{"formula": "ordered InTe0.5Se0.5", "sg": "Cm", "case": "-2.4% strain applied along the [100] axis", "xc": "MACE-MPA-0+D3(BJ) (machine-learned potential)", "energy relative to the unstrained structure [meV atom⁻¹]": 2.682, "uniaxial stress (+ tensile, − compressive) [GPa]": -1.079}
{"formula": "Ga3AsP2", "sg": "Imm2", "xc": "PBEsol", "ρ [g/cm³]": 4.575, "mean nearest-neighbour distance [Å]": 2.369, "a-axis length [Å]": 3.897, "length of lattice vector b [Å]": 11.69, "c lattice constant [Å]": 5.512, "average distance from the P site to its 4 nearest neighbors [Å]": 2.362}
{"formula": "TeMoO6", "sg": "P4/mmm", "case": "at a pressure of 5 GPa", "xc": "revTPSS", "remark": "doubtful", "density of states within about 0.2 eV of the Fermi energy [states/eV per atom]": 0.059}
{"formula": "W3ReS8", "sg": "Pmm2", "case": "+2.4% strain applied along the [001] axis", "xc": "r2SCAN+D3(BJ)-ATM", "density of states within about 0.4 eV of the Fermi energy [states/eV per atom]": 0.205, "energy relative to the unstrained structure [meV atom⁻¹]": 6.117, "uniaxial stress (+ tensile, − compressive) [GPa]": 4.437}
{"formula": "NaCl-type vanadium monohydride", "xc": "LDA", "average volume per atom [Å^3/atom]": 7.2}
{"formula": "delta-tungsten mononitride", "sg": "P-6m2", "case": "(0001) plane strained biaxially by -1.6%", "xc": "PBE", "average volume per atom [Å^3/atom]": 10.2, "experiment": "unstrained WN (P-6m2): volume 10.23 Å³/atom (diffraction)"}
{"formula": "ordered Ge0.5Si2.5N4", "sg": "Pm", "case": "(001) plane strained biaxially by -1.2%", "xc": "PBE", "average volume per atom [Å^3/atom]": 10.8}
{"formula": "3C-silicon carbide", "case": "(001) plane strained biaxially by +3%", "xc": "PET-OMat-S (machine-learned potential)", "wavenumber of the lowest-lying optical phonon at the Brillouin zone centre (negative if imaginary) [cm-1]": 735.0}
{"formula": "GeNbCSn", "sg": "Pmm2", "xc": "MACE-MPA-0 (machine-learned potential)", "remark": "doubtful: it relaxed to a cell whose proportions differ from the given one's by over 8%", "G_Hill [GPa]": 8.26, "VRH-averaged elastic modulus E [GPa]": 23.86, "polycrystalline Poisson's ratio ν (Hill average)": 0.445, "longitudinal sound speed in the polycrystalline material [km/s]": 3.662, "polycrystalline transverse sound velocity [km/s]": 1.156, "Debye temperature from elastic wave velocities [K]": 144.6}
{"formula": "Li8CeO6", "sg": "R-3", "xc": "MACE-MPA-0 (machine-learned potential)", "average volume per atom [Å^3/atom]": 10.0}
{"formula": "Sn4ZnSe5", "sg": "I4/mmm", "xc": "PBEsol", "average volume per atom [Å^3/atom]": 25.2}
{"formula": "ordered Sn0.5Si0.5O2", "sg": "Pnc2", "xc": "PBE", "wavenumber of the lowest-lying optical phonon at the Brillouin zone centre (negative if imaginary) [cm-1]": 135.5, "mean clamped-ion dielectric constant": 4.261, "static refractive index n(0) averaged over directions": 2.064}
{"formula": "TaSF2", "sg": "P4/mmm", "case": "+2% biaxial strain in (001), no Poisson relaxation", "xc": "r2SCAN", "density of states within about 0.2 eV of the Fermi energy [states/eV per atom]": 0.504, "average Fermi velocity [10⁵ m/s]": 4.733}
{"formula": "molybdenum disulfide (MoS2)", "case": "sheet", "xc": "PBEsol", "ionization potential (IP) [eV]": 5.97}
{"formula": "MnTiCl6", "case": "sheet", "xc": "HSEsol", "ionization potential (IP) [eV]": 7.67}
{"formula": "tetragonal lead titanate", "sg": "P4mm", "case": "+2% biaxial strain in (001), no Poisson relaxation", "xc": "PBEsol", "remark": "without LO-TO splitting", "highest-frequency Γ mode without LO–TO splitting [cm-1]": 663, "experiment": "unstrained PbTiO3 (tetragonal perovskite, P4mm): highest zone-centre phonon 626.8 cm⁻¹ (ceramic, 300 K, unpolarised Raman)"}
{"formula": "WMoP2I2", "sg": "Pmc21", "case": "(010) plane strained biaxially by -1.5%", "xc": "r2SCAN+D3(BJ)", "density of states within about 0.4 eV of the Fermi energy [states/eV per atom]": 0.563, "energy relative to the unstrained structure [meV atom⁻¹]": 6.746, "mean in-plane stress (negative in compression) [GPa]": -3.017}
{"formula": "PbZnSeTe", "sg": "R3m", "xc": "PBEsol", "ρ [g/cm³]": 7.855, "mean nearest-neighbour distance [Å]": 2.836, "a-axis length [Å]": 4.128, "c lattice constant [Å]": 20.59, "average distance from the Zn site to its 6 nearest neighbors [Å]": 2.784}
{"formula": "MgZn2O3", "sg": "Cm", "case": "Cm order with 50% unlike pairs", "xc": "MACE-MPA-0+D3(BJ) (machine-learned potential)", "relative energy vs. the Cm ordering with 44% heteroatomic pairs [meV atom⁻¹]": -0.545}
{"formula": "Ge2Sb2Se2Te3", "sg": "Cm", "case": "(001) plane strained biaxially by -1.2%", "xc": "PBEsol", "longest center-to-vertex distance in the Sb coordination polyhedron [Å]": 3.092, "εzz (z normal to the (001) plane) [%]": 0.632}
{"formula": "Si3C", "sg": "R3m", "xc": "r2SCAN", "calculated VBM–CBM gap [eV]": 0.00}
{"formula": "ordered Ge0.5Si0.5O2", "sg": "P63", "case": "at a pressure of 6 GPa", "xc": "PBE", "harmonic average of the effective mass of holes over crystal directions [m₀]": 2.047}
{"formula": "cubic SrTiO3", "sg": "Pm-3m", "case": "+2.4% biaxial strain in the (001) plane", "xc": "PBE", "calculated VBM–CBM gap [eV]": 1.69, "experiment": "unstrained SrTiO3 (cubic perovskite, Pm-3m): band gap 3.2 eV"}
{"formula": "tetragonal K2SnBr6", "sg": "P4/mnc", "case": "+1% uniaxial strain along [100]", "xc": "MACE-MPA-0 (machine-learned potential)", "average volume per atom [Å^3/atom]": 36.5}